Crystal & Space group & Method & Estimated energy of the first Ce³⁺ 4f–5d absorption band [eV] \\
\hline
BaSrSiO$_4$ & No. 62 & r2SCAN+U ΔSCF, scaled to measurement & 3.93 \\
Na$_2$Li$_2$Sr$_2$CaSi$_2$N$_6$ & No. 8 & PBEsol ΔSCF, scaled to measurement & 1.76 \\
CsBaI$_3$ & No. 62 & PBEsol ΔSCF, scaled to measurement & 3.50 \\
larnite (calcium orthosilicate) & - & r2SCAN+U ΔSCF, scaled to measurement & 3.49 \\